MoTiBa2O6 (P4/mmm) (biaxial ε_∥ = -1%, (001) plane) was studied in PET-OMAD-S (machine-learned potential), where its volume per atom equals 12.6 A^3/atom.
Sn3CGe2 (P3m1) was studied in PW91, where its volume per atom equals 25.4 A^3/atom.
Within MACE-MPA-0 (machine-learned potential), MnSbO3 (R3m) is found to have a lowest optical phonon frequency at Γ (imaginary shown as negative) of 160.1 cm-1.
Within DFT (PBE), WSnTe8 (P422) is found to have a volume per atom of 35.3 A^3/atom.
face-centered cubic cobalt was studied in LAK, where its elastic tensor component C12 equals 155.7 GPa, its elastic tensor component C44 equals 156.1 GPa and its highest spin magnetic moment among all atomic sites equals 1.987 μB. Experiment gives Co (Fm-3m) a C12 of 160 GPa (298 K) and a C44 of 92 GPa (298 K). Experiment gives Co (cubic close-packed (fcc), nanocrystalline, Fm-3m) an ordered moment of 1.8 μB (film, 21.6 nm, for Co, 300 K, SQUID magnetometry).
Pd2RuMn (Pmmm) was studied in PET-OMat-S (machine-learned potential) (remark: not the ground state), where its lowest optical phonon frequency at Γ (imaginary shown as negative) equals 105.4 cm-1.
Within rev-vdW-DF2, Bi6Se2Te7 (C2/m) is found to have a formation energy from the elements of -0.25 eV/atom.
Within DFT (PBE), Al2CuIr (P4/mmm) (biaxial ε_∥ = -2%, (100) plane) is found to have a lowest optical phonon frequency at Γ (imaginary shown as negative) of 118.5 cm-1.